* tetragonal C1 Co2 Mg1 Ru1 (space group P4/mmm), -1.5% equibiaxial strain in (001): DFT-PBEsol theoretical Eg 0.00 eV
* tetragonal Ge2 Hf3 (space group P4/mbm), -2.4% equibiaxial strain in (001): DFT-r2SCAN theoretical Eg 0.00 eV; vs observed: unstrained Ge2 Hf3 (P4/mbm): band gap 0 eV (metallic, no gap)
* monoclinic Al7 As6 Ga1 P2 (space group Pm), +2% equibiaxial strain in (100): M06-2X theoretical Eg 4.00 eV
* triclinic Ba2 S5 Sn1 Sr2 (space group P1), P1 configuration, 50% heteroatomic pairs: ωB97X theoretical Eg 6.77 eV
* rhombohedral Cl6 Pb1 Ra1 (space group R-3), constrained to the RaSnCl6 lattice: DFT-HSE06 theoretical Eg 2.71 eV
* tetragonal In1 Pd2 Pu2 (space group P4/mbm): DFT-PBEsol (remark: not the ground state) theoretical Eg 0.00 eV
* tetragonal Pd1 Ru1 Si2 (space group P4mm), constrained to the NiPdSi2 lattice: DFT-HSE06 theoretical Eg 0.00 eV
* TaRh (space group P4/nmm): HSEsol theoretical Eg 0.00 eV; vs observed: TaRh (phase not stated): band gap 0 eV (a metal, no gap)
* rhombohedral Mn1 Mo3 Se8 (space group R-3m): DFT-HSE06 (remark: doubtful) theoretical Eg 0.00 eV
* orthorhombic Al3 Ni2 Pt1 (space group Cmmm): HISS theoretical Eg 0.00 eV
* In2Ga2AlSb5 (space group C2221): MN12-SX theoretical Eg 0.47 eV
* HgSnBi2 (space group Fm-3m): HLE17 theoretical Eg 0.00 eV